Calculated properties

Calculations on InCu (space group #166) with LDA yield a density of states within about 0.2 eV of the Fermi level of 0.398 states/eV per atom.
With PBEsol, we obtain for In2CTe (space group R-3m) a density of states within about 0.2 eV of the Fermi level of 0.350 states/eV per atom and a mean Fermi velocity of 7.882 10⁵ m/s.
With r2SCAN, we obtain for copper gallium sulfide (CuGaS2) (space group #166) a density of states within about 0.2 eV of the Fermi level of 0.284 states/eV per atom and a mean Fermi velocity of 3.878 10⁵ m/s.
Calculations on Nb2Ti2HfN5 (space group #160) with LDA yield a density of states within about 0.2 eV of the Fermi level of 0.381 states/eV per atom.
Calculations on Al2Ni (space group #139) (+1% (001) biaxial strain) with RPBE yield a density of states within about 0.2 eV of the Fermi level of 0.260 states/eV per atom, a mean Fermi velocity of 8.231 10⁵ m/s, an energy relative to the unstrained cell of 1.998 meV/atom and a mean in-plane stress, positive in tension of 2.021 GPa.
With SCAN, we obtain for Al3AgNi3Fe (space group #99) a density of states within about 0.2 eV of the Fermi level of 0.555 states/eV per atom.
In experiments on CuSO4 (Pnma), the ordered moment is 1 μB (powder, for Cu, neutron diffraction). With PBE, we obtain for copper sulfate (CuSO4) (space group #216) a density of states within about 0.2 eV of the Fermi level of 0.971 states/eV per atom, a spin polarisation near the Fermi level of -98.44 % and a largest spin moment on one atom of 0.602 μB.
With WC+U, we obtain for C15 Pd2Ca (with the lattice vectors of EuPd2) a density of states within about 0.2 eV of the Fermi level of 0.563 states/eV per atom.